First-principles data

compound & space group & system & measured & functional & remark & result \\
\hline
MgZn7O8 & P3m1, no. 156 & -1% biaxial strain in the (0001) plane & - & GGA-PBEsol & - & V/N 12 A^3/atom \\
Zr2SiC3 & Cm & - & - & GGA-PBEsol & - & mass density 5.667 g cm⁻³; average nearest-neighbor distance ⟨d_NN⟩ 1.870 Å; a 10.63 Å; b lattice parameter 2.947 Å; lattice constant c 5.282 Å; angle β between the conventional lattice vectors a and c 119.2 deg \\
BiSbS3 & Cc, no. 9 & - & - & GGA-PBEsol & - & V/N 24 A^3/atom \\
Mo3WSe8 & Pmm2, no. 25 & -1.5% biaxial strain in the (010) plane & - & PBE+D3(BJ) & - & harmonic mean of the directional hole effective masses 1.020 mₑ; strain energy 6.757 meV per atom; direction-averaged in-plane stress σ_ip (positive for tension) -3.556 GPa \\
HfSiSe & P4/nmm, no. 129 & - & volume = 18.27 Å³/atom (diffraction) & r2SCAN+rVV10 & - & V/N 18 A^3/atom \\
BiSbTe3 & - & nanosheet, +1.5% biaxial strain in its plane & - & GGA-PBEsol & - & harmonic mean of the directional hole effective masses 0.578 mₑ \\
TiWRuPt & P4mm, no. 99 & - & - & GGA-PBE & - & near-Fermi-level density of states (DOS, window half-width ≈ 0.2 eV) 0.825 states/eV per atom; ⟨v_F⟩ 3.247 10⁵ m/s; Drude ħω_p (rms average over x, y and z) 4.138 eV; in-plane Drude plasma frequency 4.592 eV; intraband plasma energy for polarisation parallel to the c axis 3.030 eV; direction-averaged ρλ 11.15 10⁻¹⁶ Ω m² \\
ZrMoP & P-62m & - & - & GGA-PBE & - & N(E_F) 0.433 states/eV per atom \\
CsCu2F3 & Cmcm, no. 63 & - & - & GGA-PBEsol & - & electron effective mass 1.39 mₑ \\
cubic ZrO2 & - & - & ZrO2 (monoclinic, P21/c): smallest direct gap = 5.3 eV (electron energy loss spectroscopy) & WC & - & calculated minimum vertical band gap 3.653 eV \\
CsRbPb2Cl6 & P4/mmm, no. 123 & - & - & GGA-PBEsol & - & enthalpy of formation -1.5 eV per atom \\
Sc2InAl2N5 & R-3m, no. 166 & - & - & GGA-PBEsol & - & lowest q = 0 optical phonon frequency ν_opt (minus sign if imaginary) 99.71 cm-1; mean electronic dielectric constant ε_∞ 8.565; directionally averaged long-wavelength refractive index 2.927 \\
ScCo6InN2 & P4/mmm, no. 123 & - & - & PET-OMat-S (machine-learned potential) & - & elastic tensor component C44 75.64 GPa \\
CoAl7 & Pmmm & - & - & MACE-MPA-0 (machine-learned potential) & - & enthalpy of formation -0.1 eV per atom \\
Tl2ZnCl4 & P21, no. 4 & - & - & PET-OMat-S (machine-learned potential) & - & lowest q = 0 optical phonon frequency ν_opt (minus sign if imaginary) 18.39 cm-1 \\
BiMn2SbO6 & R3, no. 146 & - & - & PET-OMat-S (machine-learned potential) & without LO-TO splitting & maximum zone-center phonon frequency (no LO-TO splitting) 512 cm-1 \\
Mg2Zn2SSe3 & Pm & - & - & r²SCAN & - & V/N 24 A^3/atom \\
L10 PtZn & P4/mmm & +2% biaxial strain in the (001) plane & unstrained PtZn (P4/mmm): volume = 14.40 Å³/atom (diffraction) & PET-OMat-S (machine-learned potential) & - & V/N 15 A^3/atom \\
MgTiO3 & Pm-3m & - & MgTiO3 (R-3): formation enthalpy = -1570 kJ/mol (298 K, Kubaschewski's thermochemical tables) & GGA-PBEsol & - & enthalpy of formation -2.6 eV per atom \\
In2GeSiO7 & Cm, no. 8 & +1.6% biaxial strain in the (100) plane & - & GGA-PBEsol & - & a 6.490 Å; b lattice parameter 8.910 Å; lattice constant c 4.926 Å; mass density 5.279 g cm⁻³; average nearest-neighbor distance ⟨d_NN⟩ 1.771 Å; shortest Ge–X distance (X in the first shell) 1.763 Å \\
Au4N3Br2Cl & C2, no. 5 & +3% uniaxial strain along [100], other dimensions held & - & GGA-PBE & - & calculated VBM–CBM gap 0.0 eV \\
LaBiFe2O6 & R3, no. 146 & -2% biaxial strain in the (0001) plane & - & LDA & - & net magnetic moment μ 0.0 μB/atom \\
SnPtS3Se & P3m1 & -0.8% biaxial strain in the (0001) plane & - & PBE+D3(BJ) & - & V/N 21 A^3/atom \\
KLaTi2O6 & P4/mmm & P4/mmm order with 67% unlike pairs & - & PET-OMAD-S (machine-learned potential) & - & V/N 12 A^3/atom \\
Ba2CdHgTe4 & Pmn21, no. 31 & - & - & GGA-PBEsol & - & electron effective mass 0.18 mₑ \\
Ga2TeSe & P-6m2 & +2.4% biaxial strain in the (0001) plane & - & LDA & without LO-TO splitting & maximum zone-center phonon frequency (no LO-TO splitting) 294 cm-1 \\
HfN & P63/mmc & - & - & revPBE & - & near-Fermi-level density of states (DOS, window half-width ≈ 0.2 eV) 0.371 states/eV per atom \\
MgAl & R-3m, no. 166 & - & - & optB88-vdW & - & V/N 20 A^3/atom \\
BaPbTiSnO6 & P42/mmc & -2.4% uniaxial strain along [001], other dimensions held & - & GGA-PBE & doubtful & harmonic mean of the directional hole effective masses 1.724 mₑ \\
NaBiF2Br2 & P4mm, no. 99 & - & - & GGA-PBEsol & - & V/N 19 A^3/atom \\
Cr3Si & Fm-3m, no. 225 & - & Cr3Si (Pm-3n): formation enthalpy = -30 kcal/mol (298 K) & r²SCAN & doubtful: it includes the strain energy of another functional's geometry & enthalpy of formation -0.1 eV per atom \\
Ta2Nb4AsP5 & Imm2, no. 44 & +3% uniaxial strain along [001] & - & LDA & - & calculated VBM–CBM gap 0.0 eV \\